We ran r²SCAN on Nb2ZrZnO8 in C2/c (temperature: 300) and found that its lattice thermal conductivity along c at 300 K by the Boltzmann equation in r2SCAN is 3.18 W/(m K).

We ran r²SCAN on SnHgS3 in C222_1 (temperature: 300) and found that its lattice thermal conductivity along c at 300 K by the Boltzmann equation in r2SCAN is 0.78 W/(m K).

We ran r²SCAN on InZn2AgS4 in I-4 (temperature: 300) and found that its lattice thermal conductivity along c at 300 K by the Boltzmann equation in r2SCAN is 3.29 W/(m K).

When BiLa3O6 in I2_13 (temperature: 300) is calculated with r²SCAN, the lattice thermal conductivity along c at 300 K by the Boltzmann equation in r2SCAN is 1.71 W/(m K).

We ran r²SCAN on Zn3CdTe4 in I-42m (temperature: 300) and found that its lattice thermal conductivity along c at 300 K by the Boltzmann equation in r2SCAN is 7.39 W/(m K).

When Ag2Sr5O8 in Immm (temperature: 300) is calculated with r²SCAN, the lattice thermal conductivity along c at 300 K by the Boltzmann equation in r2SCAN is 1.82 W/(m K).

We ran r²SCAN on GaZnAgTe3 in C222_1 (temperature: 300) and found that its lattice thermal conductivity along c at 300 K by the Boltzmann equation in r2SCAN is 3.09 W/(m K).

We ran r2SCAN+rVV10 on ZnMg4Se5 in P2_1 (temperature: 300) and found that its lattice thermal conductivity along c at 300 K by the Boltzmann equation in r2SCAN is 10.90 W/(m K).

We ran r²SCAN on Sc2SeS2 in Fddd (temperature: 300) and found that its lattice thermal conductivity along c at 300 K by the Boltzmann equation in r2SCAN is 4.74 W/(m K).

We ran r2SCAN+rVV10 on AgZn2AlSe4 in I-4 (temperature: 300) and found that its lattice thermal conductivity along c at 300 K by the Boltzmann equation in r2SCAN is 2.45 W/(m K).

We ran r²SCAN on BeHg2Te3 in Cc (temperature: 300) and found that its lattice thermal conductivity along c at 300 K by the Boltzmann equation in r2SCAN is 0.72 W/(m K).

When Al5As3S3 in Cm (temperature: 300, grain: 1) is calculated with r²SCAN, the lattice thermal conductivity along c at 300 K by the Boltzmann equation in r2SCAN is 22.23 W/(m K).

We ran r²SCAN on TiGeO4 in I4_1md (temperature: 300) and found that its lattice thermal conductivity along c at 300 K by the Boltzmann equation in r2SCAN is 7.03 W/(m K).

We ran r²SCAN on wurtzite magnesium selenide (temperature: 300, grain: 1) and found that its lattice thermal conductivity along c at 300 K by the Boltzmann equation in r2SCAN is 27.44 W/(m K).

When chalcopyrite copper gallium telluride (temperature: 300, grain: 2) is calculated with r2SCAN+rVV10, the lattice thermal conductivity along c at 300 K by the Boltzmann equation in r2SCAN is 13.20 W/(m K). In the lab, it shows a thermal conductivity of 6.7 W/(m K) (300 K, less the electrons' part, lattice part).

When ZnMgS2 in Pna2_1 (temperature: 300) is calculated with r²SCAN, the lattice thermal conductivity along c at 300 K by the Boltzmann equation in r2SCAN is 13.47 W/(m K).

We ran r2SCAN+rVV10 on CdAlSbTe in Pmn21 (temperature: 300) and found that its lattice thermal conductivity along c at 300 K by the Boltzmann equation in r2SCAN is 5.10 W/(m K).

When AlZn2CuS4 in I-4 (temperature: 300) is calculated with r²SCAN, the lattice thermal conductivity along c at 300 K by the Boltzmann equation in r2SCAN is 12.13 W/(m K).

We ran r2SCAN+rVV10 on CuIn2AsTe2 in Cc (temperature: 300) and found that its lattice thermal conductivity along c at 300 K by the Boltzmann equation in r2SCAN is 6.86 W/(m K).

When Ga4SrSe7 in Pc (temperature: 300, grain: 20) is calculated with r2SCAN+rVV10, the lattice thermal conductivity along c at 300 K by the Boltzmann equation in r2SCAN is 0.56 W/(m K).

We ran r²SCAN on tristrontium aluminate (Sr3Al2O6) in C2/c (temperature: 300) and found that its lattice thermal conductivity along c at 300 K by the Boltzmann equation in r2SCAN is 2.90 W/(m K).

We ran r²SCAN on ZnMg3Se4 in Pmn2_1 (temperature: 300) and found that its lattice thermal conductivity along c at 300 K by the Boltzmann equation in r2SCAN is 12.61 W/(m K).

We ran r2SCAN+rVV10 on YLi5S4 in C2/m (temperature: 300) and found that its lattice thermal conductivity along c at 300 K by the Boltzmann equation in r2SCAN is 1.74 W/(m K).

We ran r²SCAN on GaZnAsS in R3m (temperature: 300) and found that its lattice thermal conductivity along c at 300 K by the Boltzmann equation in r2SCAN is 19.87 W/(m K).